When tetragonal ZnSnSb₂ (zinc tin antimonide) in I-42d (biaxially strained by +1.2% in the (001) plane) is calculated with r2SCAN (remark: without LO-TO splitting), the highest-frequency Γ mode without LO–TO splitting is 193 cm^-1.
When Ga2Al3PAs4 in R3m is calculated with PBEsol (remark: without LO-TO splitting), the highest-frequency Γ mode without LO–TO splitting is 430 cm^-1.
When rhombohedral Rb₄SeTe in R-3m is calculated with PET-OMat-S+D3(BJ) (machine-learned potential) (remark: without LO-TO splitting), the highest-frequency Γ mode without LO–TO splitting is 104 cm^-1.
We ran r2SCAN on trigonal TiSi₂C₃ in P3m1 (under an applied pressure of 15 GPa) (remark: without LO-TO splitting) and found that its highest-frequency Γ mode without LO–TO splitting is 904 cm^-1.
As measured, CuSbS2 (chalcostibite, Pnma) has a highest zone-centre phonon of 335 cm⁻¹ (film, Raman). When chalcostibite copper antimony disulphide in Pnma (biaxially strained by -1.6% in the (001) plane) is calculated with PET-OMat-S+D3(BJ) (machine-learned potential) (remark: without LO-TO splitting), the highest-frequency Γ mode without LO–TO splitting is 360 cm^-1.
When trigonal Sc₂S₂Te in P-3m1 is calculated with PET-OMat-S (machine-learned potential) (remark: without LO-TO splitting), the highest-frequency Γ mode without LO–TO splitting is 300 cm^-1.
When Heusler SnCo₂Sc (+3% biaxial (001) strain at constant perpendicular cell length) is calculated with HSE06 (remark: doubtful; without LO-TO splitting), the highest-frequency Γ mode without LO–TO splitting is 244 cm^-1.
When Sr4Sc4In3Ga in I4mm (+1% uniaxial strain along [110]) is calculated with PET-OMat-S (machine-learned potential) (remark: without LO-TO splitting), the highest-frequency Γ mode without LO–TO splitting is 211 cm^-1.
When orthorhombic AlIn₄N₅ in Imm2 (ε = +2.4% along [010], all other strain components zero) is calculated with r2SCAN (remark: without LO-TO splitting), the highest-frequency Γ mode without LO–TO splitting is 652 cm^-1.
When rhombohedral Sb₃Se₂ in R-3m is calculated with SevenNet-l3i5 (machine-learned potential) (remark: without LO-TO splitting), the highest-frequency Γ mode without LO–TO splitting is 163 cm^-1.
We ran HSE06+D3 on rhombohedral COSe in R3m (remark: without LO-TO splitting) and found that its highest-frequency Γ mode without LO–TO splitting is 2067 cm^-1.
When orthorhombic AlCo₃Ti₂ in Cmmm is calculated with PET-OMat-S (machine-learned potential) (remark: without LO-TO splitting), the highest-frequency Γ mode without LO–TO splitting is 334 cm^-1.
We ran PBEsol on Ti3Mo4 in R3m (remark: without LO-TO splitting) and found that its highest-frequency Γ mode without LO–TO splitting is 277 cm^-1.
When tetragonal UAg₂O₄ in I4/mmm is calculated with MACE-MPA-0 (machine-learned potential) (remark: without LO-TO splitting), the highest-frequency Γ mode without LO–TO splitting is 657 cm^-1.
We ran MACE-MPA-0 (machine-learned potential) on LaAgSi in I41md (on the lattice of LaZnSi) (remark: without LO-TO splitting) and found that its highest-frequency Γ mode without LO–TO splitting is 319 cm^-1.
When tetragonal SnPt₂Co in P4/mmm is calculated with PET-OMat-S (machine-learned potential) (remark: not the ground state; without LO-TO splitting), the highest-frequency Γ mode without LO–TO splitting is 191 cm^-1.